Computed values

compound, symmetry, expt., method, result
tetragonal BaCu₂P₂, #129, -, HISS, density of states within about 0.2 eV of the Fermi level 0.298 states/eV per atom
NaCdAs, P-6m2, NaCdAs (Pnma): volume = 22.71 Å³/atom (diffraction), mBEEF, volume 25.9 Å³/atom